Simulation summary

When monoclinic NaLiHSiB3O8 (P21/c, monoclinic) is calculated with optB88-vdW, the V/N is 10 Å^3/atom. As measured, it has a volume of 9.90 Å³/atom (298 K, diffraction).
We ran GGA-PBE on cubic Bi4Ge3O12 (I-43d, cubic) and found that its calculated bandgap is 3.5 eV. When Bi4Ge3O12 (I-43d) is measured, the band gap is 4.1 eV (eulytite, 298 K, approximate).
When B2 CoAl (Pm-3m) is calculated with HSE06+D3, the bulk modulus B0 is 138 GPa. As measured, it has a bulk modulus of 162 GPa.
We ran r2SCANh on Zr2InC MAX phase (P63/mmc) and found that its bulk modulus B0 is 130 GPa. In experiments on it, the bulk modulus is 127 GPa (211 MAX phase, hexagonal, powder, high-pressure XRD in DAC).
We ran vdW-DF-cx on Eu2O2(SO4) (C2/c) and found that its calculated bandgap is 0.0 eV.
We ran PBE0 on monoclinic La2Ti2O7 and found that its total (electronic + ionic) dielectric constant is 56. As measured, La2Ti2O7 (P21) has a static permittivity of 58.
We ran GGA-PBE on rock-salt NdN and found that its V/N is 17 Å^3/atom. As measured, it has a volume of 17.18 Å³/atom (diffraction).
We ran HSE on CsCl-type TlBr and found that its c33 is 37.5 GPa, its c44 is 5.8 GPa and its c66 is 5.8 GPa. When TlBr (Pm-3m) is measured, the C44 is 7.54 GPa (cubic, single crystal, 298 K).